K3LiTi4O10 in Cm by r²SCAN+rVV10 => total magnetic moment per atom 0.00 μB/atom
Cs1 I3 In1 in Pm-3m by r²SCAN+rVV10 => computed energy band gap 0.00 eV
Np1 Pt2 Si2 in P4/nmm by r2SCAN => density 12.94 g cm⁻³, formation energy with respect to competing phases -49 meV/atom, E_coh 6.03 eV/atom, DOS at E_F 0.62 per eV per atom
Al1 Cl6 I1 in C2/m by r²SCAN+D4 => lattice energy U_L 125.4 kJ/mol
K3As2Br9 in P-3m1 by r²SCAN+rVV10 => total magnetic moment per atom 0.00 μB/atom
lepidocrocite (FeO(OH)) in Cmc21 by r2SCAN => maximum on-site magnetic moment 3.82 μB, magnetization 0.00 T, ferromagnetic stabilization energy relative to the lowest competing magnetic order -175 meV per magnetic atom; vs experiment: FeO(OH) (α (goethite), Pnma): ordered moment 4 μB (for Fe); FeO(OH) (goethite, Pnma): saturation magnetisation 0.0025 T (weak parasitic ferromagnetism, approximate)
Rb1 Se2 Y1 in P63/mmc by r²SCAN+rVV10 => computed energy band gap 2.35 eV
Ag1 Cs2 P1 S4 in I-4 by r²SCAN+rVV10 => heat of formation -0.89 eV/atom
α-FeSO4 in Cmcm by r2SCAN => heat of formation -1.47 eV/atom; vs experiment: formation enthalpy -932 kJ/mol (powder, 298.15 K, enthalpy of solution)
Ba1 Cr1 S2 in P4/nmm by r2SCAN => heat of formation -1.66 eV/atom
Ba1 Be2 N2 in I4/mcm by r2SCAN => total magnetic moment per atom 0.00 μB/atom
N1 Ti1 in P63/mmc by PBE => mean atomic volume 9.9 Å3/atom; vs experiment: N1 Ti1 (Fm-3m): volume 9.51 Å³/atom (diffraction)
TiTa8Te in P4/nmm, compare: mixture by RPBE against the same mixture => energy above the competing-phase mixture (RPBE) 24 meV/atom
Al1 F5 Sr1 in Pnma by r2SCAN => computed smallest direct gap 7.87 eV
Cs2 F5 Fe1 in P4/mmm by r²SCAN+U => computed energy band gap 3.56 eV
Ag3Ni2F7 in Immm by r²SCAN+U => maximum on-site magnetic moment 1.73 μB, magnetization 0.00 T, ferromagnetic stabilization energy relative to the lowest competing magnetic order -14 meV per magnetic atom
Au1 Li5 O4 in I-4 by r2SCAN => total magnetic moment per atom 0.00 μB/atom
MnSnSe2Cl in C2/m by r²SCAN+rVV10 => density 5.17 g cm⁻³, formation energy with respect to competing phases 63 meV/atom, E_coh 3.58 eV/atom, DOS at E_F 0.29 per eV per atom
Co3 F14 Rb3 in C2/m by r²SCAN+U => heat of formation -2.32 eV/atom
Cl3 Ge1 K1 Sr3 in I4132 by HSEsol => mean atomic volume 30.9 Å3/atom
YPd2Si in Pnma by r2SCAN => density 7.82 g cm⁻³, formation energy with respect to competing phases -12 meV/atom, E_coh 5.25 eV/atom, DOS at E_F 0.36 per eV per atom
PaNiGe in Pnma by r2SCAN => total magnetic moment per atom 0.29 μB/atom
O1 Se1 Zr1 in P3m1 by QSGW with the vertex => vertex-corrected QSGW band gap 1.67 eV, minimum vertical gap E_g,dir at the vertex-corrected QSGW level 2.42 eV
LaTeI in P21/c by HSE06 => computed energy band gap 2.26 eV